Simulation summary

* In3S4 in #12: r2SCAN+D3(BJ) V/N 22.2 Å³/atom [observed: In3S4 (Fd-3m): volume 22.02 Å³/atom (diffraction)]
* Ti3Ni2Au3 in #189, Sc_{Ti}, 1 of 9 replaced: PET-OMAD-S (machine-learned potential) substitution energy -0.54 eV
* Zr2Te3Se in #8: PBEsol ρ 7.305 g/cc, average nearest-neighbor distance ⟨d_NN⟩ 2.841 Å, lattice constant a 10.92 Å, unit cell dimension b 3.814 Å, lattice parameter c 8.204 Å, conventional unit-cell parameter β 121.0 deg
* Ba2UCoO6 in Fm-3m, S substituting for O, 1 in 24: PBEsol (remark: doubtful) DOS within ~0.4 eV of E_F 0.572 states/eV per atom, spin polarization near the Fermi level -43.01 %
* TaNbSn in #107: r²SCAN DOS within ~0.2 eV of E_F 0.419 states/eV per atom, mean Fermi speed 4.829 10⁵ m/s
* Rb2TiF5 in #123, Cl_{F} (2-fold site), 1 of 20 replaced: GAM (remark: doubtful: it includes the strain energy of another functional's geometry) substitution energy 2.95 eV
* alpha-GeSe in Pnma, S substituting for Se, 1 in 16: rMS-RPBEl (remark: doubtful: it includes the strain energy of another functional's geometry) substitution energy -0.01 eV
* GdPdSb, (10-10) film, ~8 Å thick: LDA+U DOS within ~0.2 eV of E_F 0.299 states/eV per atom, spin polarization near the Fermi level 34.81 %, maximum site-projected spin moment 6.931 μ_B
* Ta3B4 in #71: N12 DOS within ~0.4 eV of E_F 0.280 states/eV per atom
* BaOsBiO6 in #149, neutral H_{i}, supercell of 27 atoms: PBEsol DOS within ~0.4 eV of E_F 0.407 states/eV per atom, spin polarization near the Fermi level 23.23 %, net spin magnetic moment per cell 1.858 μ_B, maximum site-projected spin moment 0.307 μ_B
* ZrTiN in C2/m, (010) surface, 4.7 Å film: r2SCAN+rVV10 calculated VBM–CBM gap 0.00 eV
* TiTa6Nb2 (11-20) surface in #164, 4.6 Å slab: HSE06 workfunction 4.64 eV
* TiHg, (101) film, thickness ≈ 14 Å, Ag substituted for the outermost Hg: HSE06 magnetic moment 0.78 μ_B/atom
* Sn4GeTe5 in #79: HSE12 calculated E_g (direct) 0.803 eV
* ScAgSe2 (10-10) surface in #164, 13.4 Å slab: r²SCAN calculated VBM–CBM gap 1.14 eV
* Mg4PtPdGe2 (11-20) surface in #187, 4.4 Å slab: HSE06 workfunction 3.85 eV